DFT results

At the revPBE0 level, CsLiTeCl6 [P312] (at 8 GPa) shows a calculated Eg^dir of 3.716 eV.
According to DSH, Sr2CuInO3S [P4/nmm, no. 129] (ε_biax = +0.8% in the (001) plane) has a calculated Eg^dir of 2.977 eV. Experimentally, unstrained Sr2CuInO3S (P4/nmm) has a band gap of 2.29 eV (powder, diffuse reflectance).
According to HSE, Cd2Sn2As2BiSb [C2] (at 0.5 GPa) (remark: doubtful: the gap is so narrow that the bands may be crossed or inverted) has a calculated Eg^dir of 0.137 eV.
At the MS0 level, the gallium aluminum antimonide GaAlSb2 [R3m, no. 160] shows a calculated Eg^dir of 0.514 eV.